Task: estimate the DFT (PBE) result for Li3 Na3 P2 (space group P3m1) (remark: without LO-TO splitting).
Answer: top zone-centre optical mode 348 cm^-1

Q: What does MACE-MPA-0 (machine-learned potential) give for zinc metatitanate (space group C2/m)?
A: The average volume per atom is 12.0 Å³ per atom.

Q: What does PBE+U give for Eu2Fe15Ga2C3 (space group R-3m)?
A: The theoretical band gap on the k-point mesh, which may exceed the true gap (0 if below 0.1 eV) is 0.00 eV.

Task: estimate the DFT (PBE) result for In1 Li4 O6 V1 (space group Cm) (+0.5% biaxial strain parallel to (001)).
Answer: energy relative to the unstrained structure 0.162 meV/atom and direction-averaged in-plane stress σip (positive for tension) 0.420 GPa

Q: What does GFN1-xTB (tight binding) give for Mo2 Re1 Se8 W1 (space group Pmm2) (remark: doubtful: it relaxed to a cell whose proportions differ from the given one's by over 8%)?
A: The N(E) within ~0.4 eV of EF is 0.245 states/eV per atom, the arithmetic mean of the Voigt and Reuss shear moduli is 22.50 GPa and the Hill Young's modulus EH is 57.68 GPa.

Q: What does rVV10 give for tellurium (space group Pm-3m) (initial space group C2/m)?
A: The average volume per atom is 33.9 Å³ per atom.
In experiments on Te (P3121), the volume is 33.94 Å³/atom (diffraction).

Task: estimate the revPBE result for a free-standing 2D crystal of Nb1 S1 Se1 Sn2 Te4 (remark: doubtful).
Answer: N(E) within ~0.2 eV of EF 0.263 states/eV per atom

Q: What does DFT (PBE) give for C1 N1 Nb1 V1 (space group P3m1) (+3% biaxial strain parallel to (11-20))?
A: The a is 3.002 Å, the c is 5.428 Å, the calculated density is 6.820 g/cc, the mean NN distance is 2.134 Å, the shortest Nb–neighbor distance in the first coordination shell is 2.206 Å and the distance from niobium to the furthest atom in its first coordination sphere is 2.258 Å.

Q: What does SevenNet-l3i5 (machine-learned potential) give for Co7 Mo3 Nb2 Zr1 (space group R3m)?
A: The bulk modulus B0 is 227 GPa.

Q: What does HSE06@PBE give for Pb1 Te2 Zn1 (space group R3m)?
A: The theoretical minimum direct band gap is 1.857 eV.

Task: estimate the DFT-LDA result for VZr3N4 (space group Cmmm).
Answer: theoretical band gap 0.00 eV

Task: estimate the DFT (r2SCAN) result for MgO (space group Fm-3m) (at 3 GPa).
Answer: directionally averaged hole effective mass (harmonic mean) 0.897 m_0 and Tm 3561 K
Measurements on MgO (periclase, Fm-3m) at ambient pressure find a melting point of 2800 °C (approximate value).